First-principles data

C15 LaPt2 | BLYP | magnetization M 0.00 Bohr magnetons per atom
Ba2EuSbO6 (Fm-3m) | PBE0 | formation energy -2.58 eV/atom
413 MAX phase AlTi4N3 | revPBE | B_0 190 GPa; vs observed: bulk modulus 216 GPa (MAX phase)
orthorhombic OsB2 | BEEF-vdW | mean atomic volume 9.3 Å^3/atom; vs observed: volume 9.18 Å³/atom (diffraction)